LaTiGe (I4/mmm) by r²SCAN+rVV10 → volume 23.6 Å³ per atom
wurtzite copper hydride by r²SCAN+rVV10 → volume 7.8 Å³ per atom; vs measured: volume = 8.36 Å³/atom (diffraction)
Nd4CdS5F4 (P4/nmm, No. 129) by r2SCAN → volume 18.4 Å³ per atom
CaNiTeO6 (P312) by r²SCAN+U → volume 12.2 Å³ per atom
AgAlGeSe4 (I-4, No. 82) by r²SCAN+rVV10 → volume 24.8 Å³ per atom
Pd4Pb (I4/m, No. 87) by r2SCAN → volume 16.4 Å³ per atom
Ba3Ga3SiH (Imm2) by r²SCAN+rVV10 → volume 27.4 Å³ per atom
Be4P6N12Te (I-43m, No. 217) by r2SCAN → volume 10.8 Å³ per atom